Computed values

With PBE0, we obtain for alpha-MoMnO4 (remark: in its own antiferromagnetic order) a net magnetic moment μ of 0.0 μB/atom.

Calculations on alpha-Sn (Fd-3m) with rev-vdW-DF2 yield a zone-centre transverse optical phonon frequency of 175 cm⁻¹ and an ωLO(q → 0) of 175 cm⁻¹. In the lab, it shows a zone-centre TO phonon of 196 cm⁻¹ (α (diamond structure), 298 K, degenerate with LO) and a zone-centre LO phonon of 6 THz (α, 90 K, inelastic neutron scattering).

With LC-ωPBE, we obtain for KInTe2O6 (Pnma) (based on the r2SCAN crystal structure) a calculated energy band gap of 9.2 eV.

Calculations on CuH (P63mc) with DFT (PBEsol) yield a V/N of 8 A^3/atom. In experiments on CuH (P63mc), the volume is 8.36 Å³/atom (diffraction).

Calculations on MnBiO3 (C2/c) with PBE+D3 yield a net magnetic moment μ of 0.8 μB/atom. Experimentally, it has a saturation moment per atom of 0.72 μB (monoclinic perovskite).

With DFT-LDA, we obtain for YCu (Pm-3m) a V/N of 19 A^3/atom.

With HSE06 hybrid DFT, we obtain for Ca4LaO10B3 (Cm) a C33 of 159 GPa, a C44 of 34.3 GPa and a C66 of 44.7 GPa.

Calculations on KBiSe2 (R-3m) with HSEsol yield a V/N of 29 A^3/atom. When it is measured, the volume is 30.22 Å³/atom (298 K, diffraction).

Calculations on AuI (P42/ncm) with B3LYP (remark: it relaxed far from the starting structure) yield a formation energy per atom of -0.3 eV per atom. As measured, it has a formation enthalpy of 0 eV/atom (powder, 298.15 K, evaluated thermochemical table).

Calculations on rhombohedral CrBr3 with r2SCAN meta-GGA yield a V/N of 28 A^3/atom. Experimentally, it has a volume of 25.74 Å³/atom (diffraction).

Calculations on ferroelectric LiNbO3 (R3c) (on the r2SCAN structure) with r2SCAN with independent particles and HSE06's gap, at long wavelengths yield an index of refraction of 2.17 and a birefringence magnitude of 0.0972. Measurements on LiNbO3 (R3c) find a refractive index of 2.2 (at 1550 nm) and a size of the birefringence of 0.086 (single crystal, at 633 nm).

With B3LYP, we obtain for Cu2Cs3I5 (Pnma) a calculated minimum direct band gap of 3.89 eV. In the lab, it shows a band gap of 3.8 eV (single crystal).

Calculations on Re2Al (I4/mmm) with r2SCAN+D3 yield a cell parameter a of 2.975 angstrom and a unit-cell edge length c of 9.518 angstrom. Experiment gives it a = 2.98, c = 9.58 Å (powder).

With HSE06+D3, we obtain for rock-salt KBr (Fm-3m) a low-frequency dielectric constant of 5. When it is measured, the static permittivity is 4.8.

Calculations on perovskite KCuF3 (I4/mcm) with r2SCAN+rVV10 yield a cohesive energy (Ec) of 3.97 eV per atom.

Calculations on OsO4 (C2/c) with PET-OMat (a learned potential that was trained on PBE), at its own relaxed structure and not DFT's yield a formation energy per atom of -1.0 eV per atom. Experimentally, it has a formation enthalpy of -402 kJ/mol.

With PBE0, we obtain for AlB2-type MnB2 (P6/mmm) a formation energy per atom of -0.2 eV per atom. In experiments on it, the formation enthalpy is -94.2 kJ/mol (298 K).

Calculations on Pb3(B3O7)(NO3) (Pnma) with vdW-DF2 yield a cell parameter a of 10.706 angstrom, a length of lattice vector b of 8.243 angstrom and a unit-cell edge length c of 11.405 angstrom. In experiments on it, a = 10.348, b = 7.891, c = 11.212 Å (293 K, diffraction, on the paper's own axes).

With PBEsol, Reuss's bound at 300 K, on the crystal relaxed again in that, we obtain for rock salt BaSe (Fm-3m) a bulk modulus B0 of 38 GPa. In experiments on BaSe (Fm-3m), the bulk modulus is 41.5 GPa.

With r2SCAN+D3, Reuss's bound, as under hydrostatic pressure, we obtain for crednerite MnCuO2 a bulk modulus B0 of 117 GPa. When it is measured, the bulk modulus is 116 GPa (monoclinic distorted delafossite, powder, synchrotron XRD in diamond anvil cell).

Calculations on NbFeSb (F-43m) with r2SCAN+D4 yield a V/N of 17 A^3/atom.

With vdW-DF2, we obtain for BiPdEr (F-43m) a formation energy per atom of -0.8 eV per atom.

With HSE06+D3, we obtain for rock salt RbH a cell parameter a of 5.843 angstrom. In the lab, it shows a = 6.049 Å (B1).

Calculations on CsH2PO4 (P21/m) with vdW-DF2 yield a formation energy per atom of -1.8 eV per atom. As measured, it has a formation enthalpy of -374 kcal/mol (298 K).